Computed values

According to r²SCAN, LiMnScTi3O8 in #160 has a volume of 11.2 Å³ per atom.
At the Slack's formula on r2SCAN's elastic constants level, CsTaO3 (cesium tantalate) in #148 shows a lattice thermal conductivity at 300 K by Slack's formula of 2.8 W/(m K).
According to HSE, NaAl2GeAs in #156 has a computed band gap of 0.79 eV.
According to r2SCAN+rVV10, Se8S in #5 (temperature: 300) has a lattice thermal conductivity along c at 300 K by the Boltzmann equation in r2SCAN of 3.20 W/(m K).
According to r2SCAN+U with independent particles and r2SCAN+U's gap, where absorption reaches 1 per μm, Ba2CuWO6 in #139 (remark: by direct transitions alone, 0.15 eV above the indirect gap) has a photon energy at which absorption reaches 1 per μm of 2.21 eV.
At the r²SCAN level, the (0001) face of Na6Ti7O14 in #148 shows a work function of 2.78 eV.
According to r²SCAN, Nb4C3S in #194 has a bulk modulus of 255 GPa.
Experiment gives AlF3 (phase not stated) a thermal conductivity of 0.31 W/(m K) (cross-plane, 0.194-0.544 um film on sapphire). According to Boltzmann equation in r2SCAN, AlF3 in Im-3 (temperature: 300, grain: 20) has a mean lattice thermal conductivity at 300 K by the Boltzmann equation in r2SCAN of 15.19 W/(m K), a lattice thermal conductivity in its worst direction at 300 K by the Boltzmann equation in r2SCAN of 15.19 W/(m K), a ratio of the best direction's lattice thermal conductivity to the worst's at 300 K by the Boltzmann equation in r2SCAN of 1.00, a mean width of the phonons, as a share of their frequency, at 300 K by the Boltzmann equation in r2SCAN of 1.24 %, a share of the lattice thermal conductivity that is tunnelling between modes at 300 K by the Boltzmann equation in r2SCAN of 7.53 % and a mean lattice thermal conductivity in r2SCAN at 300 K in grains of 20 nm of 9.6 W/(m K).
According to a thermal average over PBEsol's bands (fitted to HSE06's, with spin-orbit coupling), BiSbS3 in #62 has an electrons' conductivity mass of 0.50 mₑ.
At the r²SCAN level, the (113) surface of SrCu4As3 in P4/mmm shows a surface energy of 0.63 J/m².
At the r²SCAN level, the (210) face of TlSb (thallium antimonide) in #225 shows a work function of 4.30 eV.
At the r²SCAN level, Co2NiSi6 in #164 shows a volume of 12.6 Å³ per atom.
At the an optimally tuned hybrid with spin-orbit coupling level, ordered Ga0.5Al0.5Ge0.5Si0.5As in #156 shows a computed band gap of 1.61 eV.
In experiments on CsPbF3 (R3c), the volume is 21.84 Å³/atom (diffraction). According to r2SCAN+rVV10, rhombohedral cesium lead fluoride has a volume of 21.4 Å³ per atom.
At the strained cells' stresses (r2SCAN) level, GeO2 in Pa-3 (temperature: 300, bands: hse06, carriers: electrons, doping: 19) shows a longitudinal modulus, as AMSET was given it of 509 GPa.
According to strained cells' levels (r2SCAN, without spin-orbit coupling), CuAuGaAlTe4 in I-4 (temperature: 900, bands: hse06, carriers: holes, doping: 19) has a holes' deformation potential of 1.8 eV.